DFT results

SnSe (I4/mmm) was studied in DFT-r2SCAN, where its volume per atom equals 29 Å³ per atom. Measurements on SnSe (Fm-3m) find a volume of 27.27 Å³/atom (diffraction).
Within DFT-PBEsol, Nb4Ga3 (P6/mmm) (+0.5% uniaxial strain along [1-100]) is found to have a volume per atom of 16 Å³ per atom.
La2CoSiGe (Cm) (-2.4% uniaxial strain along [100]) was studied in DFT-r2SCAN, where its volume per atom equals 23 Å³ per atom.
Al3BNP3 (Cm) ((010) biaxial strain, ε = +2%) was studied in PET-MAD-S 1.6 (machine-learned potential), where its volume per atom equals 16 Å³ per atom.